Computed values

[BLYP] orthorhombic Rh2S3 (rhodium sesquisulfide) [Pbcn]: mean atomic volume = 17.0 A^3/atom; vs observed: volume 15.54 Å³/atom (diffraction)
[PBE+D3] monazite-type strontium selenate: mean atomic volume = 14.7 A^3/atom; vs observed: volume 14.52 Å³/atom (diffraction)
[vdW-DF3-opt2] huanzalaite (magnesium tungsten oxide): mean atomic volume = 11.0 A^3/atom; vs observed: volume 10.98 Å³/atom (diffraction)
[revPBE+D3] Pd2HfGa [Fm-3m]: mean atomic volume = 15.8 A^3/atom
[B3LYP] NiB [Cmcm]: mean atomic volume = 8.1 A^3/atom; vs observed: volume 8.02 Å³/atom (diffraction)
[r2SCAN-L] PtAs2 [Pa-3]: mean atomic volume = 18.5 A^3/atom; vs observed: volume 17.70 Å³/atom (diffraction)
[r2SCANh] half-Heusler ZrNiSn [F-43m]: mean atomic volume = 18.9 A^3/atom; vs observed: volume 19.04 Å³/atom (diffraction)
[PBE0] trigonal Pb5Ge3O11 (lead germanate) [P3]: mean atomic volume = 17.6 A^3/atom; vs observed: volume 16.95 Å³/atom (298 K, diffraction)
[r2SCANh] tetragonal bismuthyl chloride [P4/nmm]: mean atomic volume = 19.0 A^3/atom; vs observed: volume 18.49 Å³/atom (293 K, diffraction)
[r2SCAN+rVV10] monoclinic Tl2TeI6 [P21/c]: mean atomic volume = 40.1 A^3/atom; vs observed: volume 40.12 Å³/atom (diffraction)
[revPBE] defect chalcopyrite mercury gallium selenide [I-4]: mean atomic volume = 28.3 A^3/atom
[HSEsol] cubic Laves phase HoIr2: mean atomic volume = 17.1 A^3/atom; vs observed: volume 17.51 Å³/atom (diffraction)
[BEEF-vdW] triclinic CuWO4 [P-1]: mean atomic volume = 12.1 A^3/atom; vs observed: volume 11.10 Å³/atom (diffraction)
[r2SCAN-L] B2 RhGa [Pm-3m]: mean atomic volume = 13.8 A^3/atom; vs observed: volume 13.55 Å³/atom (diffraction)
[optB88-vdW] orthorhombic bismuth trisulfide: mean atomic volume = 25.6 A^3/atom; vs observed: volume 25.36 Å³/atom (diffraction)
[PBE+D3] LBO (lithium triborate) [Pna21]: mean atomic volume = 9.0 A^3/atom; vs observed: volume 9.02 Å³/atom (148 K, diffraction)
[PBE0] wurtzite-derived Zn2PN3: mean atomic volume = 10.5 A^3/atom
[PBE0] HoPO4 [I41/amd]: mean atomic volume = 11.8 A^3/atom; vs observed: volume 11.86 Å³/atom (diffraction)
[rVV10] paraelectric CDP: mean atomic volume = 14.3 A^3/atom; vs observed: volume 14.67 Å³/atom (diffraction)
[PBEsol] cubic vacancy-ordered double perovskite rubidium hexaiodotellurate: mean atomic volume = 42.4 A^3/atom
[r²SCAN] AlB2-type chromium diboride: mean atomic volume = 7.8 A^3/atom; vs observed: volume 7.82 Å³/atom (diffraction)
[r2SCAN0] cubic Nd2Zr2O7 (neodymium zirconate) [Fd-3m]: mean atomic volume = 13.8 A^3/atom; vs observed: volume 13.86 Å³/atom (diffraction)
[PBE0] beta-pyrochlore CsOs2O6: mean atomic volume = 14.5 A^3/atom
[LAK] B3 magnesium sulphide: mean atomic volume = 22.7 A^3/atom; vs observed: MgS (Fm-3m): volume 17.61 Å³/atom (diffraction)